At the HSE level, the (110) surface of Ta3In [P4/mmm] (12.1 Å film) shows a calculated VBM–CBM gap of 0.00 eV.

According to HISS+SOC, the (010) surface of Mg2ZrO4 [C2/m] (6.6 Å film) has a calculated VBM–CBM gap of 5.21 eV.

According to r²SCAN, a thin (100)-oriented layer of FeIr$_2$Rh (about 8 Å thick ({110} on the underlying tetragonal axes), with Cr for the outermost Fe) has a calculated VBM–CBM gap of 0.00 eV.

According to r²SCAN, VRu$_2$Si [P4$_2$/mmc, #131] has a calculated VBM–CBM gap of 0.00 eV.

At the HSE level, TiCr$_2$Te$_5$S [Cm, #8] shows a calculated VBM–CBM gap of 0.00 eV.

At the HSE level, CaSn$_2$Se$_3$ [C2/m, #12] shows a calculated VBM–CBM gap of 0.81 eV.

According to HSE12, Ta$_2$W$_3$ (101) [P4/mmm, #123] (12.5 Å film) has a calculated VBM–CBM gap of 0.00 eV.

At the HSE12s level, a (10-11) film of HfB2 (about 15 Å thick) shows a calculated VBM–CBM gap of 0.00 eV.

According to LDA, SrTl$_2$As$_2$ [C2/m, #12] has a calculated VBM–CBM gap of 0.00 eV.

According to HSE, a thin (001)-oriented layer of RhNbO$_4$ (about 13 Å thick (on the ordered crystal's own axes), with Se for the outermost O) has a calculated VBM–CBM gap of 0.92 eV.

According to r2SCAN+D3(BJ), the (001) surface of ScSbO4 [P21/c] (7.9 Å film) has a calculated VBM–CBM gap of 2.69 eV.

At the HSE level, Pt$_7$Cu$_5$ (010) [C2/m, #12] (4.0 Å film) shows a calculated VBM–CBM gap of 0.00 eV.

At the HSE level, Ca$_3$MgAg$_2$ (101) [P4/mmm, #123] (10.4 Å film) shows a calculated VBM–CBM gap of 0.00 eV.

At the LDA level, a 2D sheet of SnGeBi$_4$Te$_8$ [P2/m, #10] (2 layers) shows a calculated VBM–CBM gap of 0.55 eV.

According to DSH, beta-PbO has a calculated VBM–CBM gap of 3.54 eV. As measured, it has a band gap of 2.8 eV (massicot).

At the HSE level, the (110) surface of TiTa2NbC4 [P4mm] (11.0 Å film) shows a calculated VBM–CBM gap of 0.00 eV.

According to LDA, Pt$_4$NiCu$_4$ (001) [I4/mmm, #139] (7.3 Å film) has a calculated VBM–CBM gap of 0.00 eV.

At the HISS level, Sc$_3$HfC$_2$S$_2$ (11-20) [P3m1, #156] (5.1 Å film) shows a calculated VBM–CBM gap of 0.00 eV.

At the DD-PBE0 level, Ba$_3$V$_2$O$_8$ [R-3m, #166] shows a calculated VBM–CBM gap of 6.28 eV. In the lab, Ba3V2O8 (R-3m) shows an optical gap of 3.57 eV (powder, diffuse reflectance edge).

According to HSE, TaW$_5$Mo$_6$ (001) [Immm, #71] (6.7 Å film) has a calculated VBM–CBM gap of 0.00 eV.

According to GGA-PBEsol, Sc$_3$ZnAl$_2$ (110) [P4/mmm, #123] (9.3 Å film) has a calculated VBM–CBM gap of 0.00 eV.

At the GW (G₀W₀@r2SCAN) level, LiMgN [F-43m, #216] shows a calculated VBM–CBM gap of 3.64 eV. In the lab, LiMgN (alloy, Fm-3m) shows a band gap of 3.2 eV (photoacoustic spectroscopy).

According to HISS, Li$_3$NbO$_4$ (110) [Pmn2$_1$, #31] (8.5 Å film) has a calculated VBM–CBM gap of 7.35 eV.

According to HSE, a thin (110)-oriented layer of SrMgLaIn (about 14 Å thick) has a calculated VBM–CBM gap of 0.00 eV.